First-principles data

We ran N12 on NaVNiAs$_2$ (#119) and found that its calculated E$_{gap}$ is 0.0 eV.
We ran r2SCAN+rVV10 on MgZrN$_2$ (#166) and found that its calculated E$_{gap}$ is 1.5 eV.
We ran HSE06 on Ti6HfAl (P-6m2) (+1% biaxial strain in the (0001) plane, other dimensions held) and found that its calculated E$_{gap}$ is 0.0 eV.
When PbSnTe2 (R3m) (+2.4% uniaxial strain along [1-100]) is calculated with HISS, the calculated E$_{gap}$ is 0.8 eV.
We ran HSEsol+SOC on TaRu$_3$ (#194) and found that its calculated E$_{gap}$ is 0.0 eV.
When LiSrP (#166) is calculated with GW (G0W0 from r2SCAN), the calculated E$_{gap}$ is 2.3 eV.
We ran HSE06 on L12 Pt$_3$Ge (#221) and found that its calculated E$_{gap}$ is 0.0 eV.
When Ba3Pd3Zn3GaSi2 (Cm) is calculated with PBEsol, the calculated E$_{gap}$ is 0.0 eV.
We ran r²SCAN on V$_2$MoCr (#225) (uniaxially strained by +0.75% along [110]) and found that its calculated E$_{gap}$ is 0.0 eV.
When HfS3 (P21/m) (+3% uniaxial strain along [100], other dimensions held) is calculated with HSE06+D3, the calculated E$_{gap}$ is 1.9 eV. Measurements on unstrained HfS3 (monoclinic P2_1/m, P21/m) find a band gap of 2.45 eV (single crystal, UV-VIS absorption).
When MoAs$_2$ (#194) is calculated with HSE06, the calculated E$_{gap}$ is 0.0 eV. In experiments on MoAs2 (C2/m), the band gap is 0 eV (a metal, no gap).
When CdHgZn$_4$Te$_6$ (#156) is calculated with TPSS, the calculated E$_{gap}$ is 0.5 eV.